First-principles data

compound & symmetry & case & functional & remark & result & lab value \\
\hline
demicheleite-(Cl) (BiSCl) & #62 & (001) biaxial strain, ε = -1.5% & PBE+D3(BJ) & - & first-shell S bond distance (max.) 2.705 Å; out-of-plane strain normal to (001) 2.495 % & - \\
ordered LiNb$_{0.5}$Ta$_{0.5}$O$_{3}$ & #148 & R-3 ordering, 100% unlike pairs & SevenNet-l3i5 (machine-learned potential) & - & bulk elastic modulus 82 GPa & - \\
antifluorite Be$_{2}$C & - & - & PBE & - & calculated smallest direct gap 4.125 eV & - \\
AlGa$_{2}$Sb$_{3}$ & #119 & strained +0.75% in shear between [110] and [001] & PBE & - & mean distance to the closest neighbouring atom 2.690 Å; distance from antimony to the closest atom in its first coordination shell 2.688 Å; first-shell Sb bond distance (max.) 2.698 Å & - \\
Ir$_{6}$GeSi$_{2}$ & #189 & - & MACE-MPA-0 (machine-learned potential) & - & volume per atom 14.4 Å3/atom & - \\
ordered W$_{0.5}$Mo$_{0.5}$S$_{0.5}$Te$_{1.5}$ & #156 & (0001) biaxial strain, ε = +2% & rev-vdW-DF2 & - & lowest Γ-point phonon frequency excluding acoustic modes (imaginary reported as negative) 24.89 1/cm & - \\
VAl2Sn3 & C2221 & - & PBE & - & magnetic moment per atom 0.00 Bohr magnetons per atom & - \\
Al$_{2}$BiVO$_{6}$ & #146 & with the lattice vectors of ScBiAl$_{2}$O$_{6}$ & PBE & - & magnetic moment per atom 0.20 Bohr magnetons per atom & - \\
Sn$_{4}$Ni$_{3}$Co & #146 & - & PBE & - & volume per atom 16.3 Å3/atom & - \\
Ge3Si5 & Cm & at 8 GPa & GFN1-xTB (tight binding) & doubtful: the gap is so narrow that the bands may be crossed or inverted & calculated smallest direct gap 0.165 eV & - \\
MgCdCa2O4 & P3m1 & - & PET-OMat-S (machine-learned potential) & - & lowest Γ-point phonon frequency excluding acoustic modes (imaginary reported as negative) 64.07 1/cm & - \\
GaCuSe$_{2}$ & #194 & (0001) biaxial strain, ε = -3% & MACE-MPA-0 (machine-learned potential) & - & volume per atom 22.3 Å3/atom & unstrained GaCuSe2 (I-42d): volume 21.76 Å³/atom (293 K, diffraction) \\
FeMgO$_{3}$ & #148 & uniaxial [0001] strain of +2% & LDA+U & - & mean density of states in a window of roughly ±0.2 eV centred on E$_{F}$ 0.326 states/eV per atom; spin polarization near the Fermi level 100 %; largest atomic spin magnetic moment 3.600 Bohr magnetons & - \\
TiSiO$_{4}$ & #65 & (010) biaxial strain, ε = +1% & PBE & without LO-TO splitting & ω$_{max}$(Γ) 814 1/cm & - \\
Al$_{2}$MnReSi$_{2}$ & #115 & - & PET-OMat-S (machine-learned potential) & not the ground state; without LO-TO splitting & ω$_{max}$(Γ) 444 1/cm & - \\
AgKBrI & #160 & external pressure of 1.5 GPa & PET-OMAD-S (machine-learned potential) & - & volume per atom 29.3 Å3/atom & - \\